Calculated properties

| formula | symmetry | measured | method | result |
|---|---|---|---|---|
| NaB3O5 | Cc | NaB3O5 (P21/c): volume 11.12 Å³/atom (diffraction) | DFT (PBE) | V/N 13 Å³ per atom |
| KBaCo₂O₅ (potassium barium cobalt oxide) | Cm, monoclinic | - | r2SCAN+U | largest site-resolved magnetic moment 2.85 μ_B; spontaneous magnetization 0.00 T; energy of the lowest non-ferromagnetic order relative to the ferromagnetic state -286 meV per magnetic atom |
| BeAl₂Se₄ (beryllium aluminum selenide) | I-4, tetragonal | - | r2SCAN+rVV10 | magnetization M 0.0 μB/atom |
| Cs₂AgCuO₂ (cesium silver copper oxide) | C2/m, monoclinic | - | r2SCAN meta-GGA | magnetization M 0.0 μB/atom |